Computed values

tetragonal Ba2Cu2ZnO2S2 (I4/mmm) was studied in GGA-PBEsol, where its CBM effective mass equals 0.18 m0.
MgSc2Te4 (Ama2) was studied in GGA-PBEsol, where its calculated min. direct gap equals 1.478 eV.
hexagonal Y3InN2 (P63/mmc) (at 8 GPa) was studied in TM, where its average volume per atom equals 17.6 Å³/atom.
Within HSE, brownmillerite-type Sr2In2O5 (biaxial ε∥ = -0.8%, (100) plane) is found to have a calculated energy band gap of 2.27 eV.
Within PET-OMAD-S (machine-learned potential), AgIn (R-3m) is found to have an energy difference ΔE with respect to the P4mm phase of -7.45 meV per atom.
Within r²SCAN, orthorhombic Ga4Al4P5As3 (Pmm2) is found to have an average volume per atom of 21.2 Å³/atom.
Within PET-OMat-S (machine-learned potential), In2AlP2Sb (P-3m1) is found to have a lowest ω_opt(Γ) (< 0 if imaginary) of 59.62 cm-1.
Within PET-OMat-S (machine-learned potential), hexagonal Co6In2SnSb (P-6m2) (remark: without LO-TO splitting) is found to have a highest optical phonon frequency at Γ of 274 cm-1.
orthorhombic VW3 (Immm) (biaxial ε∥ = -0.8%, (010) plane) was studied in SevenNet-l3i5 (machine-learned potential), where its average volume per atom equals 15.4 Å³/atom.
tetragonal ScIrFeB2 (I-4m2) was studied in r²SCAN, where its B0 equals 223 GPa.
Within MACE-MPA-0 (machine-learned potential), Be2STe (Pmc21) is found to have a B0 of 74 GPa.
Within HSE, Zr3TiAs4 (P3m1) (at 5 GPa) is found to have an average volume per atom of 18.7 Å³/atom.
monoclinic HfRe2S3Se2Te (Cm) (under biaxial strain of -2.4% in the (001) plane, other dimensions fixed) was studied in r2SCAN+rVV10, where its avg. NN distance rNN equals 2.457 Å, its d_min(Re–first shell) equals 2.343 Å and its maximum first-shell bond length around rhenium equals 2.671 Å.
Within HSE06+D3, GaCl3 (P-1) (at 8 GPa) is found to have a calculated min. direct gap of 4.885 eV and a median of the energy distribution of optical transitions of 10.63 eV.
Within AM05, Li4OBr2 (I4/mmm) (+2% biaxial strain in the (110) plane) is found to have a CBM effective mass of 0.41 m0.
monoclinic C14H8O2 (P21/c) (at 1.5 GPa) was studied in r2SCAN+D3(BJ), where its average volume per atom equals 8.7 Å³/atom. As measured, C14H8O2 (P21/c) at ambient pressure has a volume of 9.81 Å³/atom (197 K, diffraction).
monoclinic Ba5MgTe5S (Cm) was studied in PET-OMat-S+D3(BJ) (machine-learned potential), where its ΔHf equals -1.62 eV atom⁻¹.
monoclinic Si2H2Cl4 (P21/c) was studied in MACE-MPA-0+D3(BJ) (machine-learned potential), where its average volume per atom equals 24.4 Å³/atom.
Within GGA-PBEsol, trigonal Cd6S2SeTe3 (P3m1) (biaxial ε∥ = -1.6%, (10-10) plane) is found to have an average volume per atom of 29.2 Å³/atom.
Within r²SCAN, tetragonal Ru2RhAl (P4/mmm) is found to have an elastic constant C13 of 203.4 GPa, an elastic constant C33 of 376.4 GPa, an elastic constant C44 of 142.0 GPa, a Poisson's ratio νH in the Hill approximation of 0.333, a longitudinal wave velocity of the polycrystalline aggregate of 6.186 km/s and a vt (polycrystal) of 3.093 km/s.
Within r2SCAN+D3(BJ), orthorhombic silver difluoride (Cmce) (biaxial ε∥ = +1%, (010) plane) is found to have an average volume per atom of 14.0 Å³/atom. Experiment gives unstrained AgF2 (Pbca) a volume of 13.59 Å³/atom (diffraction).
monoclinic Cu4ZnCdGe2S2Se6 (Cm) was studied in CAM-B3LYP, where its calculated min. direct gap equals 3.694 eV.
monoclinic ZnIn2SnN4 (Pm) (at the lattice parameters of ZnGa2SnN4) was studied in HISS, where its calculated min. direct gap equals 1.900 eV.
Within GGA-PBEsol, rhombohedral ordered In0.25Sc0.75N (R3m) (biaxial ε∥ = +2.4%, (0001) plane) is found to have a calculated energy band gap of 1.79 eV.